- Cd3ZnS2Se2 (space group Cmm2, No. 35): MACE-MPA-0+D3(BJ) (machine-learned potential) mean atomic volume 25.4 Å3/atom
- CdSbS2Cl (space group Pnma, No. 62): PET-OMat-S (machine-learned potential) mean atomic volume 24.7 Å3/atom [experiment: volume 23.80 Å³/atom (293 K, diffraction)]
- InF3 (space group R-3c): LDA (remark: doubtful: it relaxed to a cell whose proportions differ from the given one's by over 8%) mean atomic volume 13.5 Å3/atom [experiment: volume 15.19 Å³/atom (diffraction)]
- Pd6NiPtGe4Si4 (space group Cm, No. 8): PBEsol mean atomic volume 14.9 Å3/atom